First-principles data

1. powellite (calcium molybdenum oxide): r2SCAN meta-GGA bulk modulus 85 GPa [experiment: bulk modulus = 82 GPa (high-pressure X-ray diffraction)]